Computed values

crystal; symmetry; case; measured; theory; remark; cell volume per atom [Å3/atom]
Ga2Pd4Mg3; P-3m1; +1.2% (0001) biaxial strain; -; DFT (r2SCAN); -; 15.7
ZnRu4Ni2Hf; Amm2; -1.5% (001) biaxial strain; -; hybrid DFT (HSE06); -; 13.4
Co8TiY3; R3m; -; -; DFT (PBEsol); -; 13.9
Mn4GeC2As; P-6m2; -; -; HSEsol; doubtful; 12.1
MoCr4Ta5; P4/mmm; -; -; hybrid DFT (HSE06); -; 14.9
SnTaSe4; P-3m1; -; -; rev-vdW-DF2; -; 24.1
ZnLu2Si2; Immm; -; -; DFT (r2SCAN); -; 18.8
Sn2Ge3Se5; Immm; +1.5% (001) biaxial strain; -; DFT (r2SCAN); -; 24.7
Zr4VC4; I4/m; -; -; PET-OMat-S (machine-learned potential); -; 13.6
W2MoTa3C3; P3m1; -; -; BEEF-vdW; -; 13.3
Pd2Co7; P-62m; -; -; DFT (r2SCAN); -; 11.9
LaAgSeSO8; P3m1; +2.4% biaxial strain in the (0001) plane; -; PET-MAD-S 1.6 (machine-learned potential); -; 16.1
ScNaSe2; P3m1; -; -; HSEsol; -; 24.8
NiCoP; P4/nmm; -3% (100) biaxial strain; -; DFT (PBEsol); -; 10.3
TiCu2N2; P-3m1; -; -; DFT (r2SCAN); -; 10.1
AuPrO3; R-3c; -; -; DFT (PBEsol); -; 13.3
Cr2B3; Cmcm; -; volume = 8.10 Å³/atom (diffraction); BEEF-vdW; -; 7.8
GaNaSb; C2/m; -; -; PET-OMat-S (machine-learned potential); -; 29.1
CTe2; Pnma; -; -; r²SCAN+D3(BJ); -; 34.8
Pb2CaSrTe4; Imma; Imma chemical order, 46% hetero-pairs; -; DFT (PBEsol); -; 33.8
Ga3ZnIr4Ca2; P-4m2; -; -; DFT (PBEsol); -; 17.7
C4H10Se; P2_1; at p = 1 GPa; -; rVV10; -; 8.6
TiCa4SiO8; Cmmm; -; -; DFT (PBEsol); -; 11.3
MgHg4Se2Te3; R3m; -; -; DFT (PBEsol); -; 31.8